First-principles data

Crystal  Space group  System  Theory  Remark  Result  experiment
Si2CGe  P-4m2  -3% uniaxial strain along [100]  DFT (PBE)  -  DOS near E_F (about ±0.2 eV) 0.176 states/eV per atom; mean carrier speed at the Fermi energy 7.031 10⁵ m/s; tension-positive uniaxial stress -1.571 GPa  -
Bi2O2Se  R-3m  -  PBE+D3(BJ)  -  volume 20.2 A^3/atom  Bi2O2Se (I4/mmm): volume = 18.49 Å³/atom (diffraction)
CsRbMg2Br6  P-6m2  -  DFT (PBE)  -  electron band mass 0.32 mₑ  -
rutile WO2  P42/mnm  -  optB88-vdW  -  DOS near E_F (about ±0.2 eV) 0.250 states/eV per atom  -
Zn2CdMgTe4  Cm  -  DFT (PBE)  -  electron band mass 0.09 mₑ  -
Cu5Ta  P6_322  -  EAM (force field)  -  volume 12.3 A^3/atom  -
vacancy-ordered double perovskite PtCs2Br6  Fm-3m  -  CHGNet 0.3.0 (machine-learned potential)  -  volume 35.9 A^3/atom  -
NbTiGe2Si2  C2  +0.8% biaxial strain parallel to (100)  DFT (PBEsol)  -  DOS near E_F (about ±0.2 eV) 0.303 states/eV per atom  -
V4Ni4SnSi3  P-43m  -0.8% uniaxial strain along [111]  DFT (PBE)  -  cell length a 5.581 Å; ρ 6.129 g/cm^3; average nearest-neighbor distance ⟨d_NN⟩ 2.365 Å; shortest bond length from V to its first coordination sphere 2.272 Å; longest V–X distance (X = first-shell neighbor) 2.473 Å; average strain perpendicular to the loading direction 0.234 %  -
HfSi2O6  C2/c  -  DFT (PBEsol)  doubtful  reciprocal of the direction-averaged inverse hole effective mass 2.587 mₑ  -
CoFe  Cmmm  -  MEAM (force field)  -  energy relative to the CuPt-type phase 30.22 meV atom⁻¹  -
Li2GeWTe6  R3  -  rev-vdW-DF2  doubtful: it includes the strain energy of another functional's geometry  formation energy from the elements -0.13 eV atom⁻¹  -
Mg2SnSe6S  -  sheet  PW91  -  formation energy from the elements -0.48 eV atom⁻¹  -
FePtNi6  Fm-3m  -  DFT (PBEsol)  -  second-order elastic constant C44 142.6 GPa; highest spin magnetic moment among all atomic sites 2.966 Bohr magnetons; ν_H 0.305; longitudinal sound velocity v_l (polycrystalline) 5.731 km s⁻¹; transverse sound velocity v_t of the polycrystalline aggregate 3.037 km s⁻¹; Debye temperature from elastic constants 451.9 K  -
chalcopyrite ZnGeAs2  -  uniaxial [001] strain of +1.5%  PET-OMat-S (machine-learned potential)  -  ΔE vs. the undeformed cell 1.132 meV atom⁻¹; tension-positive uniaxial stress 1.029 GPa  -
Ti2HfS5Se  P3m1  -  PBE+D3(BJ)  -  volume 19.7 A^3/atom  -
Pt4AgAuIn2  P4/mmm  -  PW91  -  calculated E_gap 0.00 eV  -
AlZn  Cmmm  -  DFT (PBEsol)  -  formation energy from the elements 0.09 eV atom⁻¹  -
Fe3C  Pnma  -  DFT (PBEsol)  -  cell length a 4.951 Å; b-axis length 6.668 Å; c 4.379 Å; ρ 8.251 g/cm^3; average nearest-neighbor distance ⟨d_NN⟩ 1.948 Å; shortest bond length from Fe to its first coordination sphere 1.939 Å  a = 5.085, b = 6.737, c = 4.514 Å (40 K, diffraction, on the paper's own axes), density = 7.68 g/cm³ (cohenite (cementite), calculated from cell, X-ray)
In2Ga2SSe3  R3m  -  PBE+D3(BJ)  -  volume 25.9 A^3/atom  -
SnCu6Ge  Pmm2  +3% strain along the [001] axis, no transverse cell relaxation  SevenNet-0 (machine-learned potential)  -  ΔE vs. the undeformed cell 4.575 meV atom⁻¹; tension-positive uniaxial stress 3.425 GPa  -
Sn2C  P-3m1  -  DFT (PBE)  -  formation energy from the elements 0.93 eV atom⁻¹  -
RhRu  R-3m  ε_biax = -2.25% in the (11-20) plane, all other strains zero  DFT (PBE)  -  mean carrier speed at the Fermi energy 6.193 10⁵ m/s; ΔE vs. the undeformed cell 33.59 meV atom⁻¹; average in-plane stress (tensile positive) -18.09 GPa  -
ReMoSe4  P-6m2  -  rev-vdW-DF2  -  ρ 8.158 g/cm^3; average nearest-neighbor distance ⟨d_NN⟩ 2.537 Å; cell length a 3.306 Å; c 12.86 Å; avg. NN distance at the Re site (6 neighbors) 2.532 Å  -